We ran r2SCAN on Mg2Cd2CaZnSe6 (Cm) and found that its lowest q = 0 optical phonon frequency ν_opt (minus sign if imaginary) is 32.34 cm^-1, its average electronic part of the relative permittivity is 5.095 and its isotropically averaged refractive index n(λ → ∞) is 2.257.
We ran PBEsol on SrTiZn6Ge3 (P-6) and found that its theoretical energy gap is 0.00 eV.
When lithium metaniobate (Pm-3m) is calculated with HSE06@PBE, the theoretical energy gap is 3.57 eV. Experiment gives LiNbO3 (ferroelectric, R3c) an optical gap of 3.78 eV (direct, optical absorption).
When In2AlP2As (Imm2) is calculated with GW (G₀W₀@PBE), the theoretical lowest direct band-gap energy E_dir is 1.754 eV.
When ordered Al0.5Ga0.5P (P3m1) is calculated with PBE (remark: without LO-TO splitting), the highest Γ-point phonon frequency is 435 cm^-1.
When PbSnTe2 (P4/mmm) (uniaxial strain ε = +0.75% along [100]) is calculated with vdW-DF, the atomic volume is 37.2 A^3/atom.
We ran r2SCAN on Mn2SnS4 (Cmmm) ((001) biaxial strain, ε_∥ = +2.4%, ε_⊥ = 0) and found that its theoretical energy gap is 0.53 eV.
When TaWSSe3 (P3m1) (-4.5% uniaxial strain along [11-20]) is calculated with r2SCAN, the DOS within ~0.2 eV of E_F is 0.456 states/eV per atom.
When InGa2Al3Sb6 (Pm) is calculated with PET-OMat-S+D3(BJ) (machine-learned potential), the modulus of rigidity (Hill average) is 26.42 GPa and the Young's modulus E in the Hill approximation is 67.50 GPa.
When Ir2N (Fm-3m) is calculated with r2SCAN, the atomic volume is 12.7 A^3/atom.
When LaCoAl4 (Pmma) (-2.4% uniaxial strain along [001]) is calculated with CHGNet 0.3.0 (machine-learned potential), the atomic volume is 18.2 A^3/atom. When unstrained LaCoAl4 (Pmma) is measured, the volume is 18.40 Å³/atom (diffraction).
When CaLaCrO4 (Cmcm) is calculated with PBE+U, the largest atomic spin magnetic moment is 2.850 μB.
We ran SCAN on ordered WGe0.5Si1.5 (P2/m) and found that its DOS within ~0.4 eV of E_F is 0.117 states/eV per atom.
We ran PBEsol on CuPt-ordered Al0.5Ga0.5As (R3m) and found that its total-energy difference E − E(ordered P-4m2) is -1.011 meV per atom.
We ran LDA on Cd2MgSe3 (P3m1) and found that its theoretical lowest direct band-gap energy E_dir is 1.039 eV.
When RbIn3Se2 (P6/mmm) is calculated with r2SCAN, the lowest q = 0 optical phonon frequency ν_opt (minus sign if imaginary) is -62.31 cm^-1.
We ran HSE06 on LaBiAl2O6 (P4/mmm) and found that its theoretical lowest direct band-gap energy E_dir is 4.632 eV.
When Zn3MnO4 (Pm-3m) is calculated with PBEsol, the largest atomic spin magnetic moment is 4.271 μB.
When SnSi2O6 (C2) ((100)-plane biaxial strain: +2.4%) is calculated with HSE06@PBE, the theoretical energy gap is 5.21 eV.
We ran PBE on Ga4AlP5 (I-4) (remark: doubtful) and found that its conduction-band effective mass is 0.34 m_e.
When Zr3Cu4Ge2 (P-62m) (uniaxial strain ε = -1% along [1-100]) is calculated with PBE, the DOS within ~0.2 eV of E_F is 0.352 states/eV per atom.
We ran WC on W2CoPt (Pmm2) (remark: doubtful: it includes the strain energy of another functional's geometry) and found that its ΔH_f is -0.10 eV per atom.
When copper (Fm-3m) is calculated with PBEsol, the DOS within ~0.2 eV of E_F is 0.297 states/eV per atom, the mean magnitude of the group velocity on the Fermi surface is 10.96 10⁵ m/s and the melting point is 1409 K. When it is measured, the melting point is 1356 K (secondary reference point).
We ran PBE on Pb7S2Se5 (Immm) (remark: doubtful) and found that its conduction-band effective mass is 0.14 m_e.
We ran PBEsol on GaInAlN3 (C2/m) and found that its ρ is 6.937 g/cc, its mean nearest-neighbor separation is 2.106 angstrom, its unit-cell edge length a is 15.94 angstrom, its b-axis length is 3.047 angstrom, its c lattice constant is 5.301 angstrom and its ∠(a, c) of the conventional cell is 109.4 deg.
We ran RPBE on ordered Cd0.5Zn0.5O (R-3m) and found that its atomic volume is 12.1 A^3/atom.
When KTiS2 (R-3m) is calculated with PBE, the ρ is 2.964 g/cc, the mean nearest-neighbor separation is 2.666 angstrom, the unit-cell edge length a is 3.660 angstrom, the c lattice constant is 21.89 angstrom and the mean K-site bond distance (CN = 6) is 3.106 angstrom.
We ran MACE-MPA-0 (machine-learned potential) on Ru2Co2PdSi10 (R3m) and found that its modulus of rigidity (Hill average) is 23.40 GPa, its Young's modulus E in the Hill approximation is 66.98 GPa, its C11 is 189.2 GPa, its C12 is 134.8 GPa, its C13 is 151.7 GPa and its C33 is 219.3 GPa.
We ran r2SCAN on Hf2CSe2 (I4/mmm) (keeping the Hf2CS2 lattice) (remark: doubtful) and found that its DOS within ~0.2 eV of E_F is 0.088 states/eV per atom.
We ran PET-OMat-S (machine-learned potential) on CuY3S3TeSe (P-6) and found that its atomic volume is 35.9 A^3/atom.
When Ta3AlC2 MAX phase ((10-10)-plane biaxial strain: +1.5%) is calculated with optB88-vdW, the DOS within ~0.4 eV of E_F is 0.208 states/eV per atom.
When a free-standing 2D crystal of Cd2FeO6 is calculated with r2SCAN, the DOS within ~0.2 eV of E_F is 0.404 states/eV per atom and the largest atomic spin magnetic moment is 2.816 μB.